DFT results

Crystal  Space group  Case  observed  Theory  Mean atomic volume [Å3/atom]
PbGe7SeTe7  Cm  -1.5% uniaxial strain along [100]  -  r²SCAN  28.4
orthorhombic Co₂Ge  Pnma, No. 62  -  -  PET-OMat-S (machine-learned potential)  11.6
monoclinic KRb₂Ag₃O₆  C2/m, No. 12  67% unlike-species pairs, C2/m ordering  -  MACE-MPA-0 (machine-learned potential)  18.0
rhombohedral Sr₂SnI₆  R3̄m, No. 166  under 2 GPa  -  r2SCAN+D3(BJ)  39.7
ZnSe  Fm-3m  -  ZnSe (F-43m): volume 22.76 Å³/atom (diffraction)  r²SCAN  18.8
Ba2TlSbO6  R-3  -  -  HSE06  14.8
tetragonal LaPtGa₃  I4mm, No. 107  -  -  PET-OMat-S (machine-learned potential)  20.5
triclinic C₁₀H₁₄O₄Pt  P1̄, No. 2  biaxially strained by -1.6% in the (001) plane  unstrained C10H14O4Pt (P-1): volume 9.54 Å³/atom (200 K, diffraction)  r2SCAN+D3(BJ)  8.9